First-principles data

[PET-OMat-S (machine-learned potential)] La2Co5NiCu4 (space group Cmmm, #65): volume = 14.9 Å³ per atom
[HSE06] AlB2-type VB2 (space group P6/mmm): volume = 7.6 Å³ per atom; vs expt.: volume 7.93 Å³/atom (295 K, diffraction)
[PBEsol] Ga2AlSbAs2 (space group Cm, #8): volume = 24.7 Å³ per atom
[PBEsol] AgGaBr2I2 (space group P1, #1): volume = 35.8 Å³ per atom